According to DFT-r2SCAN, intermetallic AlGaSnBi2 (space group P4/nmm, #129) (1 + 1 superlattice) (remark: doubtful: this method may have relaxed the cell to another structure than the given one) has a density of states within about 0.4 eV of the Fermi level of 0.423 states/eV per atom. According to PET-OMat-S (machine-learned potential), intermetallic Mn3Co (space group Pmmn, #59) has a bulk modulus of 162 GPa. According to DFT-r2SCAN, Au3GaTe2Se2 (space group Cm) (2 + 2 superlattice) has a density of states within about 0.4 eV of the Fermi level of 0.496 states/eV per atom. At the MACE-MPA-0 (machine-learned potential) level, intermetallic Ti4Ni3Pt3 (space group C2/m, #12) (2 + 2 superlattice) shows a shear modulus (Hill average) of 51.81 GPa, a Young's modulus (Hill average) of 139.2 GPa, a Poisson's ratio (Hill average) of 0.343, a longitudinal speed of sound in a polycrystal of 4.460 km/s, a transverse speed of sound in a polycrystal of 2.181 km/s and an elastic Debye temperature of 298.9 K. According to MS-PBEl, the strontium calcium molybdenum oxide SrCaMo2O8 (space group I-4, #82) (1 + 1 superlattice) (remark: doubtful: it includes the strain energy of another functional's geometry) has an energy of formation of -2.50 eV/atom. According to DFT-HSE06, 2H-silicon carbide (space group P63mc, #186) has a volume of 10.3 Å³/atom. When it is measured, the volume is 10.34 Å³/atom (diffraction). According to SevenNet-0 (machine-learned potential), intermetallic Nb2Ta2AlGa (space group P-3m1, #164) (2 + 2 superlattice) has a bulk modulus of 167 GPa. At the MACE-MPA-0+D3(BJ) (machine-learned potential) level, ordered Sr0.5Ca0.5O (space group R-3m, #166) (2 + 2 superlattice) shows a shear modulus (Hill average) of 68.03 GPa, a Young's modulus (Hill average) of 166.3 GPa, a Poisson's ratio (Hill average) of 0.223, a longitudinal speed of sound in a polycrystal of 6.651 km/s, a transverse speed of sound in a polycrystal of 3.972 km/s and an elastic Debye temperature of 526.3 K. According to MACE-MPA-0 (machine-learned potential), TlRbLi2TeSe (space group Pm, #6) (4 + 4 superlattice) has a volume of 29.2 Å³/atom. At the PET-OMAD-S (machine-learned potential) level, MgAgP (space group P4/nmm) shows a volume of 17.3 Å³/atom. According to DFT (LDA), intermetallic RuWCo2 (space group Pmm2, #25) (1 + 1 superlattice) has a net moment of 0.00 μB/atom. At the DFT-PBEsol level, intermetallic CrFePt6 (space group Pmma, #51) (2 + 2 superlattice) shows a density of states within about 0.4 eV of the Fermi level of 1.169 states/eV per atom, a spin polarisation near the Fermi level of 7.13 %, a largest spin moment on one atom of 3.254 μB and an orbital moment of the most magnetic element of 0.072 μB. At the DFT-PBEsol level, intermetallic PdAl2 (space group Fm-3m, #225) shows a density of states within about 0.4 eV of the Fermi level of 0.386 states/eV per atom. At the SG4 level, ZnSnTe2 (space group P-3m1) (3 + 3 superlattice) shows an energy of formation of -0.22 eV/atom. At the DFT-HSE06 level, Heusler MnCo2Ge (remark: doubtful: it includes the strain energy of another functional's geometry) shows an energy of formation of -0.22 eV/atom. Measurements on MnCo2Ge (Fm-3m) find a formation enthalpy of -127 kJ/mol (give or take 0.031, at 298 K, by direct synthesis calorimetry). At the DFT-PBEsol level, MgAgHf2Zr2Pd2 (space group P4mm, #99) (3 + 3 superlattice) shows a volume of 18.9 Å³/atom. At the DFT-PBEsol level, intermetallic UCo2Pt2Sn (space group P-4m2, #115) (2 + 2 superlattice) (remark: doubtful) shows a computed band gap of 0.00 eV. At the DFT-r2SCAN level, LaNiSnGe (space group Cmcm) shows an energy of formation of -0.76 eV/atom. At the HSE06+D3(BJ) level, HfTiBr3Cl3 (space group P31m, #157) (1 + 1 superlattice) (remark: doubtful: it includes the strain energy of another functional's geometry) shows an energy of formation of -1.79 eV/atom. According to DFT-r2SCAN, intermetallic Mg4Ru2CuAg (space group P4/mmm, #123) (3 + 3 superlattice) has a volume of 15.5 Å³/atom. At the EV93 level, a freestanding sheet of tin mercury selenide SnHgSe2 (two layers, parallel, Se over Se) (remark: doubtful) shows an ionization energy of 3.70 eV. At the DFT-r2SCAN level, LiSePS (space group Pm, #6) shows an energy of formation of -0.67 eV/atom. According to optB88-vdW, cubic barium zirconate (space group Pm-3m, #221) has a volume of 15.1 Å³/atom. Measurements on BaZrO3 (Pm-3m) find a volume of 14.73 Å³/atom (diffraction). At the r2SCAN0 level, In3Ga3P4As2 (space group C222) (1 + 1 superlattice) shows a computed band gap of 2.11 eV. At the DFT-r2SCAN level, Am2O2BrCl (space group P21/m, #11) (2 + 2 superlattice) (remark: doubtful) shows a density of states within about 0.4 eV of the Fermi level of 0.777 states/eV per atom and a spin polarisation near the Fermi level of 100 %. According to MACE-MPA-0 (machine-learned potential), KRbInCuCl6 (space group F-43m, #216) (1 + 1 superlattice) has an energy of formation of -1.43 eV/atom. At the v2-sregTM level, LaAmI6 (space group P-6) (1 + 1 superlattice) shows a net moment of 0.75 μB/atom. At the N12 level, YSi3 (space group Cmcm) shows a density of states within about 0.4 eV of the Fermi level of 0.325 states/eV per atom. According to SevenNet-l3i5 (machine-learned potential), intermetallic ScAu (space group Pmma, #51) has a shear modulus (Hill average) of 11.96 GPa, a Young's modulus (Hill average) of 34.56 GPa, a Poisson's ratio (Hill average) of 0.445, a longitudinal speed of sound in a polycrystal of 3.466 km/s, a transverse speed of sound in a polycrystal of 1.087 km/s and an elastic Debye temperature of 136.1 K. At the MS-B86bl level, intermetallic Zr2Fe (space group I4/mmm, #139) shows a volume of 18.4 Å³/atom. When Zr2Fe (I4/mcm) is measured, the volume is 19.01 Å³/atom (diffraction). At the DFT-PBEsol level, intermetallic HfZrAl (space group C2/m, #12) (2 + 2 superlattice) shows a volume of 19.7 Å³/atom. At the SevenNet-0 (machine-learned potential) level, the potassium gadolinium selenide KGdSe2 (space group R-3m, #166) shows an energy of formation of -1.79 eV/atom.